* SnPb (R-3m, No. 166), -3% uniaxial strain along [1-100]: DFT-PBEsol mean atomic volume 37.7 Å³ per atom
* In3Al4P4As3 (R3m), at 4 GPa: PET-OMat-S (machine-learned potential) mean atomic volume 23.0 Å³ per atom
* Bi3InO (Pm-3m): DFT-PBEsol mean atomic volume 24.5 Å³ per atom
* stannite CdCu2SiTe4 (I-42m, No. 121): BEEF-vdW mean atomic volume 29.5 Å³ per atom
* GaYSc6O12 (R-3, No. 148): DFT-r2SCAN mean atomic volume 12.0 Å³ per atom
* HgSbP (Cm, No. 8), +0.8% uniaxial strain along [010]: r²SCAN+D3(BJ) mean atomic volume 28.1 Å³ per atom
* Cu2MgSr (R3m, No. 160): SevenNet-l3i5 (machine-learned potential) mean atomic volume 23.2 Å³ per atom
* Bi3AuIn2 (Cm, No. 8): DFT-r2SCAN mean atomic volume 28.5 Å³ per atom
* Al5P4Sb (R3m, No. 160): DFT-PBEsol mean atomic volume 22.0 Å³ per atom
* RaTe2 (C2/c): DFT-PBEsol mean atomic volume 41.7 Å³ per atom
* Zn2AlIn (P4/mmm, No. 123): BEEF-vdW mean atomic volume 19.1 Å³ per atom
* AlW3Nb4 (Pmmm, No. 47): DFT-HSE06 mean atomic volume 16.7 Å³ per atom
* Cr2ZrSiC4 (P3m1, No. 156): TPSS mean atomic volume 11.7 Å³ per atom
* Sr2As2O2Te3 (C2/m, No. 12): DFT-r2SCAN mean atomic volume 25.7 Å³ per atom
* HgCd3S2Te2 (P3m1): Stillinger-Weber (force field) mean atomic volume 29.1 Å³ per atom
* Cu4Ca4SbAs3 (I4mm, No. 107): DFT (LDA) mean atomic volume 19.0 Å³ per atom
* MnNi4Ge3 (Im-3m, No. 229): PET-OMat-S (machine-learned potential) (remark: not the ground state) mean atomic volume 12.5 Å³ per atom
* GaAuYLi (F-43m, No. 216): PET-OMat-S (machine-learned potential) mean atomic volume 19.9 Å³ per atom
* Zr8Sn3Ge (I4mm): HSE12s mean atomic volume 22.2 Å³ per atom
* Al2Pt2LaIn (P-3m1, No. 164): SevenNet-l3i5 (machine-learned potential) mean atomic volume 20.3 Å³ per atom
* RhCu2Ir2 (C2/m, No. 12): DFT-PBEsol (remark: doubtful: it relaxed to a cell whose proportions differ from the given one's by over 8%) mean atomic volume 13.1 Å³ per atom
* PtNi2Si4 (R-3m), at 3 GPa: MACE-MPA-0 (machine-learned potential) mean atomic volume 13.7 Å³ per atom
* Ga7InSe6S2 (P3m1, No. 156): PET-OMAD-S+D3(BJ) (machine-learned potential) mean atomic volume 22.7 Å³ per atom
* 3R-AlAgO2, -1.5% biaxial strain in the (10-10) plane: DFT-PBEsol mean atomic volume 10.7 Å³ per atom; vs measured: unstrained AlAgO2 (P63/mmc): volume 11.09 Å³/atom (diffraction)
* MgSbO2F (P21/m), +2% uniaxial strain along [001]: BEEF-vdW mean atomic volume 14.5 Å³ per atom
* alpha-quartz SiO2 (P3221): non-SCC DFTB (tight binding) mean atomic volume 12.3 Å³ per atom; vs measured: volume 12.55 Å³/atom (diffraction)
* MgCdZn2Se2S2 (C2), -0.75% biaxial strain in the (001) plane: MACE-MPA-0 (machine-learned potential) mean atomic volume 24.0 Å³ per atom
* La4Pd2Zn2BC (I4/mmm), -2.4% uniaxial strain along [100]: DFT-PBEsol mean atomic volume 22.3 Å³ per atom
* In2CuTi2Zr (I4/mmm, No. 139): HISS mean atomic volume 18.4 Å³ per atom
* PbSnGe3Si3 (Pm, No. 6), +2% biaxial strain in the (001) plane: PET-OMAD-S (machine-learned potential) mean atomic volume 25.4 Å³ per atom
* In2AlGaTe4 (I-42m): DFT-HSE06 mean atomic volume 31.1 Å³ per atom
* ReV (Pm-3m, No. 221): DFT-HSE06 mean atomic volume 13.6 Å³ per atom